- CsAg2PS4 (I-42m): DFT-HSE06 calculated electronic band gap 2.32 eV
- fluorite-type radium fluoride: DFT-r2SCAN volumetric mass density 6.72 g cm⁻³, cohesive energy of the solid 5.15 eV per atom; vs measured: density 6.7 g/cm³ (cubic, 298 K)
- Ni3Se2S4 (P2_1/c): DFT-HSE06 calculated minimum direct band gap 1.93 eV
- Ca3Ag2Zn2P4 (P-3m1): r2SCAN+rVV10 formation energy -0.82 eV per atom
- Ba4Mn3N6 (Pbcn): DFT-r2SCAN largest site-resolved magnetic moment 3.14 Bohr magnetons, Js 0.00 T
- Y2CuMnO6 (P2_1/c): DFT-r2SCAN V/N 10.9 A^3/atom
- ScTaAl4 (F-43m): DFT-r2SCAN total magnetic moment per atom 0.00 Bohr magnetons per atom
- CaGa2P2 (P6_3/mmc): DFT-HSE06 formation energy -0.77 eV per atom
- Heusler LiAg2Sn: DFT-r2SCAN total magnetic moment per atom 0.00 Bohr magnetons per atom
- Mo3O8Cl2 (P1): r2SCAN+rVV10 total magnetic moment per atom 0.00 Bohr magnetons per atom
- La2Sb (I4/mmm): DFT-r2SCAN largest site-resolved magnetic moment 0.21 Bohr magnetons, Js 0.10 T, Fermi-level spin polarization magnitude 13 %, energy advantage of parallel spin alignment over the best alternative arrangement 3 meV per magnetic atom
- CoWF6 (C2): r2SCAN+U total magnetic moment per atom 0.12 Bohr magnetons per atom
- lanthanum tantalate (LaTaO4) (I4_1/amd): DFT-PBE total magnetic moment per atom 0.00 Bohr magnetons per atom
- CrOF2 (P3_112): DFT-PBE largest site-resolved magnetic moment 1.39 Bohr magnetons, Js 0.00 T, energy advantage of parallel spin alignment over the best alternative arrangement -27 meV per magnetic atom
- LuCoBeSi (Cmcm): DFT-r2SCAN V/N 14.2 A^3/atom
- Na3Gd3Mg2S8 (C2): DFT-PBE energy advantage of parallel spin alignment over the best alternative arrangement -3 meV per magnetic atom
- NaH2BS3O12 (P1): G0W0 from r2SCAN offset of the lowest direct bandgap above the fundamental bandgap in one-shot GW before excitonic corrections 0.15 eV
- Mn4FeAl8 (Immm): DFT-r2SCAN total magnetic moment per atom 0.00 Bohr magnetons per atom
- CuCr2Se4 (Fd-3m): DFT-PBE V/N 20.1 A^3/atom; vs measured: volume 19.72 Å³/atom (293 K, diffraction)
- W2FeNiSi2 (Cmcm), spin-restricted: DFT-r2SCAN V/N 12.1 A^3/atom
- Cs5Lu3Cr2S10 (C2/m): r2SCAN+rVV10 formation energy -1.72 eV per atom
- ThFe2Si2 (I4/mmm), element: Fe: r2SCAN, contact part Bhf at Fe (Fermi contact term) 7.10 T
- Ca7Mn3F20 (P2_1/c): r2SCAN+U volumetric mass density 3.49 g cm⁻³, formation energy ΔEcp relative to the most competing phases 13 meV atom⁻¹
- TlSnS2 (P-3m1): DFT-PBEsol volumetric mass density 6.73 g cm⁻³, D(EF) 0.36 per eV per atom